When undoped In2O3 (Ia-3) is measured, the band gap is 2.8 eV (indirect). Calculations on Ce substituting for In (5-fold site) in In2O3 (R3m) (1 in 14) with PBEsol yield a theoretical widest band gap in the vicinity of the Fermi level of 0.795 eV and a theoretical E_LUMO − E_HOMO of 0.000 eV.
Calculations on Y substituting for Zr (YZr) (site 2 of 2) in Hf1 O8 Zr3 (P-4m2) (1 of 12 replaced) with vdW-DF-cx yield a theoretical widest band gap in the vicinity of the Fermi level of 4.142 eV and a theoretical E_LUMO − E_HOMO of 0.000 eV.
With HSE06@PBE, we obtain for Bi substituting for Si (BiSi) in Ge1 O6 Si2 (C2) (1 of 8 replaced) a theoretical widest band gap in the vicinity of the Fermi level of 3.877 eV, a theoretical E_LUMO − E_HOMO of 1.542 eV, a total spin moment per cell of 1 μ_B and a largest on-site spin moment of 0.204 μ_B.
Measurements on Bi2Ti4O11 (monoclinic, C2/c) find an optical gap of 3.24 eV (powder, UV-Vis diffuse reflectance). With LAK, we obtain for bismuth tetratitanate (Bi2Ti4O11) (C2/m) a theoretical widest band gap in the vicinity of the Fermi level of 2.679 eV and a theoretical E_LUMO − E_HOMO of 2.679 eV.
With HSE06@PBE, we obtain for neutral antisite Mg on the Zn sublattice (MgZn) (site 2 of 2) in Cd3 Mg1 O8 Zn4 (P3m1) (32-atom host supercell) a theoretical widest band gap in the vicinity of the Fermi level of 2.132 eV and a theoretical E_LUMO − E_HOMO of 2.132 eV.
With HSE03, we obtain for a neutral Bi vacancy (next to 6 Se) in laitakarite (Bi4Se3) (R-3m) (28-atom cell) a theoretical widest band gap in the vicinity of the Fermi level of 0.383 eV and a theoretical E_LUMO − E_HOMO of 0.000 eV.
Calculations on the neutral O interstitial (O_i) in Al1 Cd2 Nb1 S6 (R3) (30-atom host supercell) with PBE0 yield a theoretical widest band gap in the vicinity of the Fermi level of 2.561 eV and a theoretical E_LUMO − E_HOMO of 2.561 eV.
With HSE06, we obtain for a neutral vacancy on the Al sublattice (VAl) in Al1 Ga1 O6 Sc2 (R3) (40-atom host supercell) a theoretical widest band gap in the vicinity of the Fermi level of 4.529 eV, a theoretical E_LUMO − E_HOMO of 1.615 eV, a total spin moment per cell of 3 μ_B and a largest on-site spin moment of 0.532 μ_B.
Calculations on Pb3S2Se (I4/mmm) with PBE yield a theoretical widest band gap in the vicinity of the Fermi level of 0.431 eV and a theoretical E_LUMO − E_HOMO of 0.431 eV.
Experiment gives Rb2TeBr6 (Fm-3m) an optical gap of 2.19 eV (optical). With r2SCAN+D4, we obtain for vacancy-ordered double perovskite rubidium hexabromotellurate(IV) (Fm-3m) a theoretical widest band gap in the vicinity of the Fermi level of 2.145 eV and a theoretical E_LUMO − E_HOMO of 2.145 eV.
With r2SCAN, we obtain for Ge4 N8 Si1 Sn1 (R3m) a theoretical widest band gap in the vicinity of the Fermi level of 2.040 eV and a theoretical E_LUMO − E_HOMO of 2.040 eV.
With r2SCAN+rVV10, we obtain for Al substituting for Ge (AlGe) (site 3 of 3) in a sheet of germanium monoarsenide (GeAs) (doped with 16.7% aluminum) a theoretical widest band gap in the vicinity of the Fermi level of 1.475 eV and a theoretical E_LUMO − E_HOMO of 0.000 eV.
In the lab, undoped BiB3O6 (C2) shows a band gap of 4.55 eV (single crystal). Calculations on a neutral vacancy on the O sublattice (VO) (site 1 of 3) in α-BIBO (30-atom host supercell) with r2SCAN yield a theoretical widest band gap in the vicinity of the Fermi level of 3.247 eV and a theoretical E_LUMO − E_HOMO of 3.247 eV.
Calculations on a neutral vacancy on the O sublattice (VO) (site 4 of 4) in a sheet of O5 S3 W4 (36-atom host supercell) with PBEsol yield a theoretical widest band gap in the vicinity of the Fermi level of 0.905 eV and a theoretical E_LUMO − E_HOMO of 0.905 eV.
With WC, we obtain for Mg1 O2 Sn1 (P2_1/m) a theoretical widest band gap in the vicinity of the Fermi level of 1.755 eV and a theoretical E_LUMO − E_HOMO of 1.755 eV.
With PBE, we obtain for Sn substituting for Bi (SnBi) in a sheet of Bi1 Sb1 Te3 (1 of 4 replaced) (remark: doubtful: the moment doesn't fit the electron count, so bands are partly filled on this k-mesh) a theoretical widest band gap in the vicinity of the Fermi level of 0.499 eV and a theoretical E_LUMO − E_HOMO of 0.000 eV.
Experiment gives undoped InBO3 (R-3c) a band gap of 5.4 eV (powder). With HSE06@PBE, we obtain for a neutral vacancy on the B sublattice (VB) in calcite-type indium(III) borate (40-atom host supercell) (remark: doubtful) a theoretical widest band gap in the vicinity of the Fermi level of 1.714 eV.
Calculations on O6 Si2 Ti1 (C2) with BLYP yield a theoretical widest band gap in the vicinity of the Fermi level of 4.094 eV and a theoretical E_LUMO − E_HOMO of 4.094 eV.
Calculations on a sheet of Y2Se3 with PBE yield a theoretical widest band gap in the vicinity of the Fermi level of 2.087 eV and a theoretical E_LUMO − E_HOMO of 2.087 eV.
Calculations on a neutral Se vacancy in Zn2SSe (P-4m2) (under -1% of biaxial strain in the (001) plane, 32-atom cell) with PBE yield a theoretical widest band gap in the vicinity of the Fermi level of 1.705 eV and a theoretical E_LUMO − E_HOMO of 1.705 eV.
Calculations on Li2 Nb1 O6 Ta1 (R3) with HSEsol yield a theoretical widest band gap in the vicinity of the Fermi level of 4.952 eV and a theoretical E_LUMO − E_HOMO of 4.952 eV.
With PBE0, we obtain for Au substituting for Zn (AuZn) in Al1 Ga1 O4 Zn1 (Imma) (1 of 4 replaced) a theoretical widest band gap in the vicinity of the Fermi level of 2.072 eV, a theoretical E_LUMO − E_HOMO of 0.000 eV, a total spin moment per cell of 1 μ_B and a largest on-site spin moment of 0.400 μ_B.
In experiments on undoped SiC (2H, P63mc), the band gap is 3.2 eV. With PBEsol, we obtain for As substituting for C in 2H-SiC (P63mc) (1 in 24) a theoretical widest band gap in the vicinity of the Fermi level of 1.849 eV and a theoretical E_LUMO − E_HOMO of 0.000 eV.
Calculations on a neutral vacancy on the Si sublattice (VSi) (6-fold site) in Ge1 N4 Si2 (Imma) (28-atom host supercell) with PBEsol (remark: doubtful) yield a theoretical widest band gap in the vicinity of the Fermi level of 1.158 eV.
With PBE, we obtain for Sn3SiO8 (Cmmm) (remark: doubtful) a theoretical widest band gap in the vicinity of the Fermi level of 0.944 eV and a theoretical E_LUMO − E_HOMO of 0.944 eV.
Calculations on InGa5N6 (Pm) with HSE06@PBE yield a theoretical widest band gap in the vicinity of the Fermi level of 2.031 eV and a theoretical E_LUMO − E_HOMO of 2.031 eV.
Calculations on As substituting for Si (AsSi) (next to 4 Si) in Ge1 Si2 (P3m1) (1 of 36 replaced) with r2SCAN+rVV10 yield a theoretical widest band gap in the vicinity of the Fermi level of 0.603 eV and a theoretical E_LUMO − E_HOMO of 0.000 eV.
Measurements on Mo2 S3 Se1 (alloy, P63/mmc) find an optical gap of 1.79 eV (1 layer, photoluminescence). With HSE06, we obtain for Mo2 S3 Se1 (Pmm2) a theoretical widest band gap in the vicinity of the Fermi level of 1.284 eV and a theoretical E_LUMO − E_HOMO of 1.284 eV.
With HSE06@PBE, we obtain for a neutral H vacancy in Y2H6P3F3 (P321) (42-atom cell) a theoretical widest band gap in the vicinity of the Fermi level of 1.845 eV, a theoretical E_LUMO − E_HOMO of 1.839 eV, a total spin moment per cell of 1 μ_B and a largest on-site spin moment of 0.278 μ_B.
Calculations on KLiTe (P4/nmm) (under +1.5% of biaxial strain in the (001) plane) with HSE06 yield a theoretical widest band gap in the vicinity of the Fermi level of 3.337 eV and a theoretical E_LUMO − E_HOMO of 3.337 eV.
With PBEsol, we obtain for lead zirconate titanate 50/50 (Pb2ZrTiO6) (Pmm2) a theoretical widest band gap in the vicinity of the Fermi level of 2.311 eV and a theoretical E_LUMO − E_HOMO of 2.311 eV.
With HSE06@PBE, we obtain for Al3 O6 Y1 (C2/m) a theoretical widest band gap in the vicinity of the Fermi level of 6.079 eV and a theoretical E_LUMO − E_HOMO of 6.079 eV.